Calculated properties

Calculations on HfVSe4 (P4/mmm) with PET-OMat-S (machine-learned potential) yield a volume of 21.9 Å³ per atom.
Calculations on Ag9InGeBi (P3m1) with PET-OMAD-S (machine-learned potential) yield a lowest optical phonon at the zone centre (negative if imaginary) of 40.76 cm⁻¹.
Calculations on Sn3Pb3Si2 (P3m1) (+2% uniaxial strain parallel to [1-100]) with MACE-MPA-0 (machine-learned potential) yield a volume of 33.8 Å³ per atom.
Calculations on rhombohedral LaAlO3 (+1.6% isotropic strain within the (0001) plane) with optB88-vdW yield a volume of 11.5 Å³ per atom. Measurements on unstrained LaAlO3 (R-3c) find a volume of 11.05 Å³/atom (diffraction).